compound  symmetry  case  functional  remark  result  observed
Pd2PtCu5  Cmmm  on the lattice of Pd2PtNi5  DFT-r2SCAN  -  electronic density of states near the Fermi level (within about 0.2 eV) 0.463 states/eV per atom  -
rhombohedral Co₂Se₃  R-3, no. 148  -  DFT-PBEsol  doubtful  electronic density of states near the Fermi level (within about 0.2 eV) 0.655 states/eV per atom; spin polarization around the Fermi energy -23.08 %  -
CeScSi  I4/mmm  -  mBEEF  doubtful: the cell isn't fully relaxed  electronic density of states near the Fermi level (within about 0.2 eV) 1.113 states/eV per atom; spin polarization around the Fermi energy 84.03 %; highest spin magnetic moment among all atomic sites 1.226 μ_B  CeScSi (P-1): ordered moment 1.51 μB (for Ce, 1.5 K, neutron powder diffraction)
orthorhombic Ti₃Mg₅  Pmmm, no. 47  -  AM05  -  electronic density of states near the Fermi level (within about 0.2 eV) 1.042 states/eV per atom; spin polarization around the Fermi energy -11.72 %; highest spin magnetic moment among all atomic sites 0.433 μ_B  -
NaCl-type HgS  -  -  vdW-DF-cx  -  electronic density of states near the Fermi level (within about 0.2 eV) 0.433 states/eV per atom; mean Fermi speed 5.248 10⁵ m/s; Hill shear modulus 28.56 GPa; Young's modulus (Voigt–Reuss–Hill average) 77.20 GPa; relative total energy (P3221 phase taken as zero) 44.08 meV per atom; polycrystalline transverse sound velocity 1.748 km s⁻¹  HgS (cinnabar, P3121): transverse speed of sound 1.27 km/s
tetragonal VMn₂Si  P4/mmm, no. 123  -1.5% biaxial strain in the (001) plane  vdW-DF2  -  electronic density of states near the Fermi level (within about 0.2 eV) 0.813 states/eV per atom; mean Fermi speed 2.264 10⁵ m/s; spin polarization around the Fermi energy -63.80 %; highest spin magnetic moment among all atomic sites 0.586 μ_B; MAE (positive for easy axis) 0.009 meV per atom; magnetocrystalline anisotropy energy density (positive for an easy axis) 0.125 MJ/m³  -
trigonal Al₄N₂AsSb  P3m1, no. 156  -  PBEsol+D3(BJ)  -  electronic density of states near the Fermi level (within about 0.2 eV) 0.273 states/eV per atom  -
monoclinic PdPtCu₂O₄  P2/m, no. 10  -3% uniaxial strain along [001]  WC  -  electronic density of states near the Fermi level (within about 0.2 eV) 0.653 states/eV per atom  -
cubic V₆CrGe  Pm-3, no. 200  at 6 GPa  r2SCAN-L  -  electronic density of states near the Fermi level (within about 0.2 eV) 0.811 states/eV per atom  -
orthorhombic LiZr₄In  Cmmm, no. 65  -  DFT-r2SCAN  -  electronic density of states near the Fermi level (within about 0.2 eV) 0.868 states/eV per atom  -
V3Zn2  I4/mmm  +1.5% uniaxial strain along [110], other dimensions held  DFT-r2SCAN  -  electronic density of states near the Fermi level (within about 0.2 eV) 0.657 states/eV per atom; strain energy per atom 1.809 meV per atom; longitudinal stress in uniaxial tension (+) or compression (−) 2.796 GPa  -
Ta2Ni3  P4/nmm  +0.5% biaxial strain in the (001) plane  DFT-r2SCAN  -  electronic density of states near the Fermi level (within about 0.2 eV) 0.442 states/eV per atom; strain energy per atom 0.762 meV per atom; mean in-plane stress (negative in compression) 1.746 GPa  -